Calculated properties

* rutile GeO2 (P42/mnm), (100) surface, 4.4 Å film: PBEsol computed smallest direct gap 2.765 eV; vs experiment: bulk GeO2 (rutile, P42/mnm): band gap 4.6 eV (single crystal, spectroscopic ellipsometry)